First-principles data

At the r2SCAN level, Na4BiVO6 in C2/c shows a maximum site-projected spin moment of 1.650 Bohr magnetons. According to r2SCAN, calcium metaplumbate in I4/mcm has an electron effective mass m* of 0.20 m₀. At the MACE-MPA-0 (machine-learned potential) level, IrNiW2 in Pmm2 shows a ΔHf of -0.11 eV atom⁻¹. In the lab, HfO2 (tetragonal, P42/nmc) shows a density of 10010 kg/m³, or 10.01 g/cm³. At the PBE level, tetragonal hafnium dioxide shows a density ρ of 10.38 g/cm^3, a cell parameter a of 3.589 angstrom and a length of lattice vector c of 5.229 angstrom. At the PBEsol level, CsNaPb2Br6 in P4/mmm shows a cell parameter a of 5.858 angstrom, a length of lattice vector c of 11.73 angstrom, a density ρ of 4.331 g/cm^3 and a ⟨dNN⟩ of 3.157 angstrom. As measured, unstrained BaS (phase not stated) has a smallest direct gap of 3.94 eV (2 K, at X). At the HSE06 level, BaS in Fm-3m (on the lattice of PbS) shows a theoretical Eg^dir of 2.435 eV. At the PBE level, O6Pb2SnTi in Amm2 shows a ΔHf of -1.85 eV atom⁻¹. At the HSE03 level, cubic perovskite lead zirconium oxide shows a theoretical band-gap energy of 3.30 eV. At the SCAN level, CGePb2 in P3m1 shows an atomic volume of 25.1 Å3/atom. At the PBE level, Co3Pt3Ti2 in P63/mmc shows a ΔHf of -0.56 eV atom⁻¹. In experiments on CdO (Fm-3m), the optical gap is 2.5 eV. According to PBE0, wurtzite cadmium(II) oxide has a theoretical band-gap energy of 1.79 eV. According to LDA, PtZn in P63/mmc (in the unit cell of PtSn) has a ⟨vF⟩ of 4.287 10⁵ m/s. According to rigid-ion Morse (force field), brookite titania ((001)-plane biaxial strain: -3%) has an E(ε) − E(0) of 24.88 meV/atom and an avg. in-plane stress (+ = tension) of -12.59 GPa. According to RPBE, ordered Ga0.5Al0.5As in P3m1 has an atomic volume of 24.6 Å3/atom. According to PBEsol, S4SnW in Imma ((001)-plane biaxial strain: -2%) has a near-Fermi-level density of states (DOS, window half-width ≈ 0.4 eV) of 0.397 states/eV per atom, an E(ε) − E(0) of 4.874 meV/atom and an avg. in-plane stress (+ = tension) of -1.720 GPa. At the PET-OMAD-S+D3(BJ) (machine-learned potential) level, AlAsBN in P-6m2 (pressurized to 1.5 GPa) shows an atomic volume of 14.1 Å3/atom. At the PBE+U level, GdPPd3 in P4/nmm shows a magnetization M of 1.43 μ_B/atom. In the lab, LiBiO3 (Pccn) shows an optical gap of 1.7 eV (diffuse reflectance). According to PBEsol, lithium bismuthate in R-3 has a theoretical Eg^dir of 1.414 eV. According to MACE-MPA-0 (machine-learned potential), C7Si6Ti in R3m ((0001)-plane biaxial strain: -1.5%) has an atomic volume of 10.7 Å3/atom. When unstrained GaInO3 (P63/mmc) is measured, the volume is 11.42 Å³/atom (diffraction). At the r2SCAN level, GaInO3 in R3c ((11-20)-plane biaxial strain: +0.8%) shows an atomic volume of 11.2 Å3/atom. At the PBE level, ordered Hf0.75Zr0.25O2 in Amm2 (in the unit cell of Hf3TiO8) shows a theoretical band-gap energy of 4.47 eV. At the r2SCAN level, GeIn2O7Si in Cm shows an electron effective mass m* of 0.32 m₀. In the lab, SnS (Fm-3m) shows a volume of 24.39 Å³/atom (diffraction). According to LDA, rock-salt tin(II) sulfide in Fm-3m has an atomic volume of 23.0 Å3/atom. According to PBEsol, CCrS in Pmn21 (-1.5% strain applied along the [001] axis) has a maximum distance from S to its first-shell neighbors of 1.711 angstrom and an average transverse strain of 0.594 %. At the PET-MAD-S 1.6+D3(BJ) (machine-learned potential) level, Hf3S4Se2 in P-3m1 (P-3m1 site ordering, fraction of unlike pairs = 33%) shows a ΔHf of -1.78 eV atom⁻¹. At the PET-OMat-S+D3(BJ) (machine-learned potential) level, ordered BiSbS1.5Se1.5 in R3m shows a bulk modulus B0 of 34 GPa. According to r2SCAN, Sn4SSeTe2 in Pm (-0.8% biaxial strain in the (001) plane) has an atomic volume of 30.3 Å3/atom. Experimentally, SnO2 (tetragonal, P42/mnm) has a band gap of 3.6 eV. At the PBEsol level, anatase-type SnO2 in I41/amd shows a theoretical Eg^dir of 1.864 eV. According to LDA, ordered Ge0.5Si0.5O2 in Cmmm has a theoretical Eg^dir of 2.874 eV. At the PBEsol level, NaLuS2 in R-3m (+3% uniaxial strain along [1-100]) shows a lowest Γ-point phonon frequency excluding acoustic modes (imaginary reported as negative) of 115.2 cm^-1. At the PBE level, Zr2GaS3 in P-3m1 (at 0.5 GPa) shows a near-Fermi-level density of states (DOS, window half-width ≈ 0.2 eV) of 0.293 states/eV per atom. At the PBE+D3(BJ) level, S3TeWZr in P3m1 shows a density ρ of 6.750 g/cm^3, a ⟨dNN⟩ of 2.545 angstrom, a cell parameter a of 3.315 angstrom, a length of lattice vector c of 12.89 angstrom and a ⟨d⟩ from the W site to its 6 NNs of 2.445 angstrom.